Computed values

Crystal, Symmetry, Case, Functional, Remark, E_form [eV atom⁻¹], experiment
HfMoN2, P-6m2, -, PET-OMAD-S (machine-learned potential), -, -1.08, -
AuCu3-type Sn3Y, "Pm-3m, cubic", -, DFT-r2SCAN, -, -0.41, formation enthalpy = -209.2 kJ/mol (calorimetry)
Al2PN, R3m, -, DFT (LDA), -, -0.82, -
CaAuBi, F-43m, -, DFT (LDA), -, -0.79, -
tetragonal AlGa2P3, "I-4m2, tetragonal", -, PET-OMat-S (machine-learned potential), -, -0.49, -
orthorhombic Si3Sn, "Fmm2, orthorhombic", -, revTPSS, doubtful: it includes the strain energy of another functional's geometry, 0.20, -
trigonal Hg2MgTe3, "P3m1, trigonal", -, DFT-r2SCAN, doubtful: it includes the strain energy of another functional's geometry, -0.49, -
rock-salt barium sulfide, "Fm-3m, cubic", -, DFT-PBE, -, -2.12, "formation enthalpy = -440 kJ/mol (NaCl type (B1), 298 K)"
rhombohedral CHf2P, "R3m, rhombohedral", -, AM05, doubtful: it includes the strain energy of another functional's geometry, -0.41, -
orthorhombic CNNbTi, "Pmm2, orthorhombic", -, DFT-PBEsol, -, -0.78, -
trigonal CNNbZr, "P3m1, trigonal", -, DFT-PBE, -, -1.07, -
trigonal CV2, "P-3m1, trigonal", -, DFT (LDA), -, -0.53, CV2 (phase not stated): formation enthalpy = -147.5 kJ/mol (298 K)
kotulskite (palladium monotelluride), -, -, DFT-PBEsol, -, -0.38, formation enthalpy = -39 kJ/mol (298 K)
Hf3MoN4, P-6m2, -, DFT-r2SCAN, -, -1.37, -
cubic N4NbV3, "Pm-3m, cubic", -, DFT-PBEsol, -, -1.12, -
VSb2, I4/mcm, -, DFT-PBEsol, -, -0.13, -
trigonal AuCuInSb, "P3m1, trigonal", -, PW91, -, -0.12, -
NbCo2Al, P4/mmm, -, DFT (LDA), -, -0.43, -
perovskite AlCTi3, -, -, DFT-PBE, -, -0.62, -
NaNSiO, R3m, -, DFT-PBE, -, -0.58, -
tetragonal Cd2HgSSe2, "I-4m2, tetragonal", -, DFT-r2SCAN, doubtful: it includes the strain energy of another functional's geometry, -0.58, -
rhombohedral CSe3Zn, "R-3c, rhombohedral", -, DFT-PBE, doubtful: it includes the strain energy of another functional's geometry, 0.25, -
δ-Al3Ni2, "P-3m1, trigonal", -, DFT-r2SCAN, -, -0.64, "formation enthalpy = -282.4 kJ/mol (hexagonal, 298 K)"
VZrTiN3, I4mm, -, RPBE, doubtful: it includes the strain energy of another functional's geometry, -1.44, -
tetragonal IrNbPtRu, "P4mm, tetragonal", -, PET-MAD-S 1.6 (machine-learned potential), -, -0.20, -
ZrNbC2, Pmmn, 2 + 2 superlattice, MACE-MPA-0 (machine-learned potential), -, -0.73, -
tetragonal GeO4Si, "I41md, tetragonal", -, DFT-PBE, doubtful: it includes the strain energy of another functional's geometry, -2.06, -
tetragonal CGe3, "P-4m2, tetragonal", -, DFT-r2SCAN, -, 0.52, -
Nb2VB6, R-3m, -, MS2, doubtful: it includes the strain energy of another functional's geometry, -0.69, -
rhombohedral B6Mo2Nb, "R-3m, rhombohedral", -, PET-OMAD-S (machine-learned potential), -, -0.48, -
hexagonal N2TiZr, "P-6m2, hexagonal", -, DFT (LDA), -, -2.05, -
rhombohedral N2VZr, "R-3m, rhombohedral", -, DFT-PBEsol, -, -1.51, -